{"formula": "ordered Ga0.5Al0.5", "sg": "No. 221", "xc": "PBE", "electronic density of states near the Fermi level (within about 0.2 eV) [states/eV per atom]": 0.431}
{"formula": "Bi5Sn", "sg": "No. 189", "xc": "PBEsol", "remark": "doubtful", "electronic density of states near the Fermi level (within about 0.2 eV) [states/eV per atom]": 0.571}
{"formula": "Si4GeCSn2", "sg": "No. 8", "xc": "revPBE+D3(BJ)", "electronic density of states near the Fermi level (within about 0.2 eV) [states/eV per atom]": 0.101}
{"formula": "TiSTe", "case": "2D form, +2% in-plane biaxial strain", "xc": "PBE", "remark": "doubtful", "electronic density of states near the Fermi level (within about 0.2 eV) [states/eV per atom]": 0.360}
{"formula": "WMoN2", "sg": "Pmm2", "case": "+1.5% uniaxial strain along [100], other dimensions held", "xc": "r2SCAN", "electronic density of states near the Fermi level (within about 0.2 eV) [states/eV per atom]": 0.521, "Fermi-surface average of v_F [10⁵ m/s]": 5.465, "energy difference ΔE with respect to the unstrained lattice [meV per atom]": 4.362, "σ (uniaxial, tension positive) [GPa]": 9.305}
{"formula": "D022 Pd3Nb", "case": "under biaxial strain of +0.8% in the (100) plane", "xc": "vdW-DF-C09", "electronic density of states near the Fermi level (within about 0.2 eV) [states/eV per atom]": 0.490, "Fermi-surface average of v_F [10⁵ m/s]": 4.523}
{"formula": "nickel", "sg": "No. 225", "xc": "LDA", "electronic density of states near the Fermi level (within about 0.2 eV) [states/eV per atom]": 1.618, "Fermi-surface average of v_F [10⁵ m/s]": 2.943, "spin polarisation of the electronic states near the Fermi level [%]": -79.15, "largest atomic spin magnetic moment [Bohr magnetons]": 0.612, "measured": "ordered moment 0.62 μB (for Ni, neutron scattering)"}
{"formula": "Ni4GeSi3", "sg": "Pm", "case": "+1.5% uniaxial strain along [001]", "xc": "PBEsol", "electronic density of states near the Fermi level (within about 0.2 eV) [states/eV per atom]": 0.283}
{"formula": "NiFe3P4", "sg": "No. 6", "case": "+3% axial strain along [100] at fixed cross-section", "xc": "PBE", "electronic density of states near the Fermi level (within about 0.2 eV) [states/eV per atom]": 0.438}
{"formula": "AuIn", "sg": "Pm-3m", "xc": "rSCAN", "electronic density of states near the Fermi level (within about 0.2 eV) [states/eV per atom]": 0.420}
{"formula": "Mo2W", "sg": "No. 12", "case": "under biaxial strain of -1% in the (001) plane", "xc": "PBEsol", "electronic density of states near the Fermi level (within about 0.2 eV) [states/eV per atom]": 0.539, "energy difference ΔE with respect to the unstrained lattice [meV per atom]": 5.205, "average in-plane normal stress (+ tensile, − compressive) [GPa]": -5.272}
{"formula": "ReMoS4", "sg": "No. 187", "xc": "LDA", "electronic density of states near the Fermi level (within about 0.2 eV) [states/eV per atom]": 0.562}